Simulation summary

formula, space group, system, functional, remark, result, lab value
trigonal Y2InN3, P-3m1, P = 5 GPa, r2SCAN, -, static dielectric constant 36.0, -
RuCu2Al6, Cmcm, -, PET-MAD-S 1.6 (machine-learned potential), -, V/N 16.2 A^3/atom, -
Hg2SnBr6, -, nanosheet, PBE+D3(BJ), -, calculated bandgap energy 1.63 eV, -
WMoSe4, P-6m2, -, GW (G0W0 from PBE), doubtful, calculated bandgap energy 0.94 eV, "Mo0.5W0.5Se2 (monolayer, P63/mmc): optical gap 1.57 eV (monolayer, 300 K, photoluminescence)"
rhombohedral CdHgSe2, R3m, -, LDA, -, V/N 27.9 A^3/atom, -
tetragonal Fe9CoPd2, P4/mmm, "biaxial ε∥ = -0.75%, (001) plane", PBEsol, -, average DOS within approximately ±0.4 eV of the Fermi level 0.874 states/eV per atom; DOS spin polarization near EF -40.86 %; maximum spin magnetic moment on a single atom 2.803 Bohr magnetons; E_strained − E_unstrained 0.615 meV/atom; mean biaxial stress (tension positive) -0.979 GPa, -
monoclinic NbPtTe4, P2/m, P = 3 GPa, r2SCAN+D3(BJ), -, a-axis lattice constant 5.742 Å; cell length b 3.821 Å; cell parameter along the c axis 6.929 Å; mass density 8.721 g/cm3; average nearest-neighbor distance ⟨dNN⟩ 2.712 Å; shortest Te–neighbor distance in the first coordination shell 2.668 Å, -
WSe3, P6/mmm, -, PET-OMAD-S (machine-learned potential), -, V/N 31.5 A^3/atom, -
cubic BiSe, Fm-3m, -, PBE, -, a-axis lattice constant 6.163 Å; mass density 8.172 g/cm3; average nearest-neighbor distance ⟨dNN⟩ 3.081 Å; shortest Bi–neighbor distance in the first coordination shell 3.081 Å; maximum distance from Bi to its first-shell neighbors 3.081 Å, "a = 5.99 Å (halite, 298 K); BiSe (nevskite, P-3m1): density 8.31 g/cm³ (from X-ray cell)"
GaAlAs2, P3m1, at 0.5 GPa, PBE, -, volume strain εV -0.768 %, -
TaSnS4, -, sheet, PBEsol, -, formation energy -0.72 eV per atom, -
Zr3CN, R-3, -, SCAN, -, average DOS within approximately ±0.2 eV of the Fermi level 0.698 states/eV per atom, -
tetragonal Sr2HfRuO6, P4/mmm, -, SevenNet-l3i5 (machine-learned potential), -, bulk modulus B0 173 GPa, -
TaNbP2, Imm2, +2% biaxial strain in the (100) plane, WC, -, E_strained − E_unstrained 12.59 meV/atom; mean biaxial stress (tension positive) 6.167 GPa, -
tetragonal Co2PtSi6, I4/mmm, -, SevenNet-0 (machine-learned potential), -, Hill-averaged shear modulus GH 12.19 GPa; VRH-averaged elastic modulus E 35.53 GPa; elastic constant C11 165.0 GPa; elastic constant C12 110.5 GPa; elastic constant C13 131.9 GPa; elastic constant C33 169.8 GPa, -
MoS2, -, "nanosheet, uniaxial strain εxx = -0.5%, x ∥ shortest lattice vector", PBE0@PBE, -, calculated bandgap energy 2.86 eV, -
trigonal RuNiCo, P3m1, lattice parameters set to RuIrCo values, PBE, doubtful, magnetic moment 0.00 μB per atom, -
orthorhombic SrLuCuS3, Cmcm, "biaxial ε∥ = +1.5%, (001) plane", r2SCAN, -, maximum distance from Sr to its first-shell neighbors 3.124 Å; strain perpendicular to the (001) plane -0.693 %, -
tetragonal LuPO4, I4_1/amd, lattice parameters set to LaPO4 values, r2SCAN, without LO-TO splitting, highest-frequency Γ mode without LO–TO splitting 940 1/cm, -
cubic TiMoCoAl, F-43m, -, PET-OMat-S (machine-learned potential), -, Hill-averaged shear modulus GH 35.42 GPa; VRH-averaged elastic modulus E 98.71 GPa; elastic constant C11 182.0 GPa; elastic constant C12 140.8 GPa; elastic constant C44 50.84 GPa; Voigt-Reuss-Hill Poisson ratio ν_VRH 0.394, -
orthorhombic Sn2GeC, Pmm2, -, PBEsol, -, mass density 6.355 g/cm3; average nearest-neighbor distance ⟨dNN⟩ 2.235 Å; cell parameter along the c axis 5.973 Å; average distance from the C site to its 4 nearest neighbors 2.150 Å, -
monoclinic RbAu3S2, C2/m, -, r2SCAN, -, formation energy -0.40 eV per atom, -
In3GaN4, P3m1, +1.6% uniaxial strain along [0001], PBE, -, calculated bandgap energy 0.00 eV, -
monoclinic Zn3S2Se, Cc, -, LDA, -, shortest Zn–neighbor distance in the first coordination shell 2.285 Å; maximum distance from Zn to its first-shell neighbors 2.399 Å, -
MgSnO2, Imma, Imm2 order, PBE, -, calculated bandgap energy 1.81 eV, -
Mg2Co3Ni3C2, P-4m2, -, PBEsol, -, V/N 10.5 A^3/atom, -
rhombohedral GaAl3S6, R3, -, RPBE, -, hole conductivity effective mass (directional harmonic mean) 0.673 m₀, -
rhombohedral SiGe, R3m, -, r2SCAN, -, V/N 21.3 A^3/atom, -
rhombohedral Hg2SeTe, R3m, under uniaxial strain of -2% in the [0001] direction, PBE, -, a-axis lattice constant 4.597 Å; cell parameter along the c axis 21.90 Å; mass density 7.552 g/cm3; average nearest-neighbor distance ⟨dNN⟩ 2.745 Å; shortest Se–neighbor distance in the first coordination shell 2.692 Å; maximum distance from Se to its first-shell neighbors 2.765 Å, -
orthorhombic HfZr2TiN4, Cmmm, -, PBE, -, a-axis lattice constant 6.369 Å; cell length b 9.017 Å; cell parameter along the c axis 3.195 Å; mass density 8.412 g/cm3; average nearest-neighbor distance ⟨dNN⟩ 2.249 Å, -
orthorhombic PbGeSSe, Pmn2_1, +1.5% shear deformation between [001] and [100], PBEsol, -, E_strained − E_unstrained 0.835 meV/atom; τ_shear 0.767 GPa, -
orthorhombic GaAlN2, Pmn2_1, -, PBEsol, without LO-TO splitting, highest-frequency Γ mode without LO–TO splitting 714 1/cm, -